Within LDA, Zr$_{4}$Co$_{7}$Ge$_{6}$ (space group Im-3m, #229) ((001) in-plane biaxial strain of -1.6%) is found to have a computed VBM–CBM gap of 0.0 eV.
cadmium(II) selenide (CdSe) (space group Fm-3m, #225) (uniaxial strain ε = +1.2% along [111]) was studied in PBEsol, where its mean atomic volume equals 23 Å³/atom. In the lab, unstrained CdSe (P63mc) shows a volume of 28.05 Å³/atom (diffraction).
Within rSCAN, B2 CoFe (space group Pm-3m, #221) (at p = 3 GPa) is found to have a density of states N(E) averaged over approximately E$_{F}$ ± 0.2 eV of 0.389 states/eV per atom, an avg. Fermi velocity v$_{F}$ of 5.416 10⁵ m/s, a spin polarization around the Fermi energy of -30.08 % and a largest local spin magnetic moment μ$_{spin}$ of 3.025 μB. Experiment gives CoFe (Pm-3m) at ambient pressure an ordered moment of 2.9 μB (for Fe, ordered alloy, neutron diffraction and magnetometer).
Within PET-OMAD-S (machine-learned potential), TaW2N3 (space group P-6m2) (-1% biaxial strain in the (0001) plane) is found to have a mean atomic volume of 10 Å³/atom.
Within PET-MAD-S 1.6 (machine-learned potential), Pb$_{3}$Si$_{3}$N$_{8}$ (space group R3, #146) is found to have a bulk elastic modulus of 145 GPa.
Within PBE, columbium carbide (NbC) (space group F-43m, #216) is found to have a density of states N(E) averaged over approximately E$_{F}$ ± 0.2 eV of 0.502 states/eV per atom, an avg. Fermi velocity v$_{F}$ of 5.288 10⁵ m/s, a G$_{VRH}$ of 66.75 GPa, a Hill-averaged Young's modulus of 180.7 GPa, a stiffness matrix element C11 of 285.1 GPa and a stiffness matrix element C12 of 166.7 GPa. Experimentally, NbC (B1, Fm-3m) has a shear modulus of 188 GPa (300 K). Experimentally, NbC (Fm-3m) has a Young's modulus of 580 GPa.
Within PBE+D4, Al$_{2}$CS (space group R3m, #160) is found to have a directional harmonic mean hole mass ⟨1/m$_{h}$*⟩⁻¹ of 0.483 m_0.
Within PBEsol, Li$_{2}$CaSrH$_{6}$ (space group P4/mmm, #123) is found to have a bulk elastic modulus of 48 GPa.